Calculated properties

At the PET-OMAD-S (machine-learned potential) level, the CSi3 (11-20) surface [R3m] (6.7 Å thin film) shows a surface energy of 1.05 J/m².
According to PBE0@PBE, the vacancy-ordered double perovskite cesium hexabromoplatinate (110) surface (7.5 Å thin film) has a calculated band gap of 3.47 eV. When bulk Cs2PtBr6 (Fm-3m) is measured, the optical gap is 1.88 eV (powder).
According to DFT (r2SCAN), the (100) surface plane of bismuth selenide (Bi2Se3) [Pnma] (17.5 Å thin film) (remark: doubtful: it includes the strain energy of another functional's geometry) has a surface energy of 0.07 J/m².
At the DFT-PBE level, Cu2InAlO4 [Pnnm] shows a mean electron effective mass of 0.54 electron masses.
At the AM05 level, a Ru atom occupying a Ta lattice site (Ru_Ta) (site 2 of 2) in TaWN2 [Pmm2] (1 out of 6) (remark: doubtful: it includes the strain energy of another functional's geometry) shows a substitution energy of 2.86 eV.
At the PET-OMat-S (machine-learned potential) level, Ni2GeSi [Pmc21] shows a bulk modulus of 148 GPa.
At the DFT-PBE level, a 2D form of TaWSe4 [Cm] (1 layer thick) shows a work function of 5.28 eV.
According to DFT-PBE, a neutral vacant Al site (Va_Al) (site 3 of 3) in ScAl3O6 [R3] (40 atoms per supercell) has a net spin moment of the cell of 3 μB and a largest spin moment on one atom of 0.265 μB.
At the revTPSS level, a neutral As antisite on the Ta site (As_Ta) in TaAsO5 [Pnma] (28 atoms per supercell) shows a calculated widest gap near the Fermi level of 1.785 eV and a calculated gap between filled and empty levels of 1.785 eV.
According to DFT-PBE, a Ti atom occupying a Ta lattice site (Ti_Ta) in TaNbCN [P3m1] (1 out of 9) has a density of states within about 0.4 eV of the Fermi level of 0.405 states/eV per atom.
At the DFT (LDA) level, the ordered W0.5Mo0.5Si2 (110) surface [Cmme] (5.9 Å thin film) shows a work function of 5.07 eV.
At the DFT-PBEsol level, the ordered Mg0.25Zn0.75O (11-20) surface [R3m] (4.8 Å thin film) shows an electron affinity of 3.88 eV.
According to vdW-DF, the TiVO4 (010) surface [Cmmm] (13.0 Å thin film) has a net magnetic moment of 0.17 μB per atom.
According to DFT-PBE, scandium tantalate (ScTaO4) [Cmmm] has a lattice constant a of 6.720 Å, a lattice constant b of 6.940 Å, a lattice constant c of 3.137 Å, a density of 6.580 g/cm³, a mean distance to the nearest neighbour of 2.013 Å and a shortest distance between two atoms of 1.974 Å.
At the DFT (LDA) level, a neutral vacant Zn site (Va_Zn) in zinc oxide (ZnO) [P3m1] (36 atoms per supercell) shows a mean outward shift of the defect site's first shell of neighbours of 0.197 Å and a largest shift of a host atom of 0.308 Å.
At the PW91 level, α-manganese arsenide shows a density of states within about 0.4 eV of the Fermi level of 0.724 states/eV per atom, a spin polarisation near the Fermi level of -19.63 % and a largest spin moment on one atom of 2.788 μB. Experimentally, it has an ordered moment of 3.5 μB (NiAs type, powder, for Mn, 130 K, magnetic form factor extrapolated to zero scattering vector, neutron diffraction).
At the DFT-PBEsol level, a neutral Ni vacancy in PdNi2 [P-3m1] (27-atom cell, Ni-rich) shows a formation energy of 1.58 eV.
According to DFT-PBEsol, FeCoNi4B6 [Cm] has a density of states within about 0.4 eV of the Fermi level of 0.409 states/eV per atom, a spin polarisation near the Fermi level of -5.71 % and a largest spin moment on one atom of 0.672 μB.
According to r2SCAN+SOC, a P atom occupying a Se lattice site (P_Se) (next to 3 Ti) in a sheet of TaTi2Se6 (dopant: P, 8.33%) has a work function of 5.21 eV.
At the rVV10 level, a neutral F interstitial in W2Mo2Se7Te [Cm] (24-atom cell) shows a calculated widest gap near the Fermi level of 0.682 eV and a calculated gap between filled and empty levels of 0.000 eV.
At the DFT (r2SCAN) level, Cl substituting for Se in Sn2CdSeTe2 [P3m1] (1 in 4) shows a substitution energy of -0.22 eV.
According to SevenNet-l3i5 (machine-learned potential), Sc2InAl2N5 [C2/m] has a volume of 10.7 Å³ per atom.
According to WC, TiFe6Ge6 [P6/mmm] has a density of states within about 0.4 eV of the Fermi level of 0.829 states/eV per atom, a spin polarisation near the Fermi level of -16.50 % and a largest spin moment on one atom of 2.005 μB. In the lab, it shows an ordered moment of 1.68 μB (for Fe, 2 K, powder neutron diffraction).
According to PET-MAD-S 1.6 (machine-learned potential), the (10-10) surface of WN [P63/mmc] (7.3 Å film) has a surface energy of 0.99 J/m².
According to DFT-PBE, a neutral N vacancy in Si2N2O [Cmc21] (40-atom cell) has a net spin moment of the cell of 1 μB and a largest spin moment on one atom of 0.060 μB.
According to DFT-PBE, WC-type zirconium monosulfide has a volume of 17.9 Å³ per atom. Experimentally, ZrS (P4/nmm) has a volume of 19.88 Å³/atom (diffraction).
At the HSE06@PBE level, the 3C-aluminum nitride (110) surface (6.2 Å thin film) shows a calculated band gap of 3.78 eV. In the lab, bulk AlN (zincblende, F-43m) shows a band gap of 5.4 eV (indirect).
According to HSE06+D3(BJ), the ordered Cd0.5Zn0.5Te (11-20) surface [R3m] (9.0 Å thin film) has a calculated band gap of 2.29 eV.
According to DFT-PBEsol, a neutral vacant Sc site (Va_Sc) in ordered Sc0.5In0.5N [P4/mmm] (32 atoms per supercell) (remark: doubtful: the moment doesn't fit the electron count, so bands are partly filled on this k-mesh) has a net spin moment of the cell of 2.091 μB and a largest spin moment on one atom of 0.198 μB.
At the PBE0 level, Hf2ZrSiO8 [I-4] (remark: doubtful: it includes the strain energy of another functional's geometry) shows an energy of mixing from HfSiO4 and HfZrO4 in the I41/a structure of 1.102 meV/atom.
At the PBE+D3 level, the CaCdF4 (100) surface [Pmmn] (7.8 Å thin film) (remark: doubtful: it includes the strain energy of another functional's geometry) shows a surface energy of 0.70 J/m².
At the DFT-PBEsol level, a neutral vacant S site (Va_S) in ordered Cd0.75Zn0.25S [P-42m] (biaxial ε∥ = -0.5% on (001), 32 atoms/cell) shows a mean outward shift of the defect site's first shell of neighbours of -0.260 Å and a largest shift of a host atom of 0.569 Å.